Computed values

We ran GW (G₀W₀@PBE) on beta-InSe (sheared by +1.2% between the [1-100] and [11-20] axes) and found that its computed band gap is 1.22 eV. In the lab, InSe (P63/mmc) shows a band gap of 1.34 eV (as the energy of the lowest free exciton, at 17 K, by optical absorption, on a single crystal).

When C₄H₁₂Br₆O₄Ta₂ in P-1 is calculated with rVV10 (remark: doubtful), the hole mass (harmonic mean over directions) is 4.721 m_e.

We ran rev-vdW-DF2 on SrMg2Cu2 in I4/mmm (remark: doubtful: it includes the strain energy of another functional's geometry) and found that its formation energy is -0.11 eV per atom.

When NbSn₂Se₄Te₂ in P3m1 is calculated with rev-vdW-DF2, the density of states within about 0.2 eV of the Fermi level is 0.445 states/eV per atom.

When ordered Zr₀.₅Ti₀.₅O₂ in P2/c ((010) in-plane biaxial strain of -3%) is calculated with r2SCAN meta-GGA (remark: doubtful), the energy relative to the unstrained cell is 29.14 meV/atom.

We ran HSE12s on PdCo₂PtIn₂ in P3m1 (remark: doubtful: the cells may differ in a second way, such as a distortion that only some of them made, so their differences needn't come from the stated change) and found that its density of states within about 0.2 eV of the Fermi level is 0.298 states/eV per atom, its spin polarisation near the Fermi level is -4.45 % and its largest spin moment on one atom is 2.036 μB.

We ran DFT (PBEsol) on Ag4Cd2SiGeS8 in Pm (-2% biaxial strain in the (001) plane) (remark: doubtful: two programs disagree under PBEsol) and found that its hole mass (harmonic mean over directions) is 0.601 m_e.

When FeCo₂Sn in P4/mmm is calculated with rMS-RPBEl (remark: doubtful: it includes the strain energy of another functional's geometry), the formation energy is -0.07 eV per atom.

When KInBr3 in R-3 (on the lattice of KInCl3) is calculated with DD-PBE0, the computed band gap is 1.79 eV.

When Zr₃Pt₄As₄ in I-42m is calculated with HISS, the computed smallest direct gap is 1.296 eV and the hole mass (harmonic mean over directions) is 0.304 m_e.

When CdZr₃N in Cmcm is calculated with HSE06 hybrid DFT, the volume is 18.3 Å³ per atom.

We ran HSE06+D3(BJ) on C8H7ClO2Ru in P-1 and found that its computed smallest direct gap is 4.014 eV.